Simulation summary

[HSE] CaLi4S2Si2 in P-3m1: calculated band gap = 1.28 eV
[r2SCAN+rVV10] GaH2NO in Pmm2: calculated band gap = 3.12 eV
[HSE] Ti2SnO6 in C2/m: calculated band gap = 4.02 eV
[HSE] tellurium trioxide (TeO3) in Fd-3m: calculated band gap = 2.18 eV; vs observed: TeO3 (VF3-type rhombohedral (phase I, beta-TeO3), R-3c): band gap = 3.25 eV (powder)